Simulation summary

- tetragonal Si3Ge2Sn (I-4m2), -3.6% axial strain along [001] at fixed cross-section: vdW-DF3-opt2 energy relative to the unstrained cell 11.44 meV/atom, uniaxial stress, positive in tension -4.310 GPa
- tetragonal germanium phosphide: optB88-vdW volume 19.1 Å³ per atom; vs experimental value: GeP (C2/m): volume = 20.75 Å³/atom (90 K, diffraction)